Computed values

Formula  Space group  Functional  Remark  E_form [eV per atom]  measured
monoclinic SnCdAg2STe3  Cm  DFT-PBEsol  -  -0.19  -
rhombohedral Sn2CuBa  R-3m  DFT (LDA)  -  -0.44  -
monoclinic In2Ca2SrAs4  C2/m  PET-OMat-S (machine-learned potential)  -  -0.78  -
tetragonal MoGeSi  I4mm  DFT-r2SCAN  -  -0.26  -
tetragonal ZnInZr2  P4/mmm  DFT-PBEsol  -  -0.33  -
In6AsSb5  Pmm2  rev-vdW-DF2  doubtful: it includes the strain energy of another functional's geometry  -0.07  -
tetragonal V2HfN  P4/nmm  DFT-HSE06  doubtful: it includes the strain energy of another functional's geometry  -0.94  -
tetragonal GaHg2AgSe4  I-42m  r2SCAN+D3(BJ)  -  -0.38  -
LiCuSc2S4  I-42m  SevenNet-0 (machine-learned potential)  -  -1.37  -
trigonal Sn2ZrSe4Te2  P3m1  optB88-vdW  -  -0.57  -
monoclinic La3Sr2BaN3O3  Cm  DFT-PBEsol  doubtful: it relaxed to a cell whose proportions differ from the given one's by over 8%  -2.02  -
rhombohedral Ga2Cd2O5  R3m  SCAN  doubtful: it includes the strain energy of another functional's geometry  -1.56  -
CaRuO4  I41/a  vdW-DF-cx  doubtful: it includes the strain energy of another functional's geometry  -1.80  -
tetragonal Al2TaW5  P-4m2  r2SCAN+SOC  -  -0.12  -
orthorhombic MgCaBaTe3  Cmcm  r2SCAN+D3(BJ)-ATM  doubtful: it includes the strain energy of another functional's geometry  -1.68  -
tetragonal Al2VHf  P4/mmm  DFT (LDA)  -  -0.24  -
tetragonal Zn2AuCaSi  I4mm  rMS-RPBEl  -  -0.43  -
cotunnite HfO2  Pnma  MACE-MPA-0 (machine-learned potential)  -  -3.60  HfO2 (phase not stated): formation enthalpy -271.5 kcal/mol, or -3.924 eV/atom (298 K)
trigonal copper germanium sulfide  P31m  SOGGA  -  -0.26  Cu2GeS3 (Cc): formation enthalpy -213.7 kJ/mol, or -0.3691 eV/atom (298 K, EMF with Cu4RbCl3I2 solid electrolyte)
SrAu2Si2  I4/mmm  PET-MAD-S 1.6 (machine-learned potential)  -  -0.52  -
cubic InNi4Y  F-43m  DFT-HSE06  -  -0.34  -
cubic VAlSr2O6  Fm-3m  RPA@r2SCAN  doubtful: it includes the strain energy of another functional's geometry  -3.08  -
MgHg3Se4  Pm-3m  DFT-PBEsol  -  -0.38  -
monoclinic RuMgO4  P2/c  optB86b-vdW  doubtful: it includes the strain energy of another functional's geometry  -1.66  -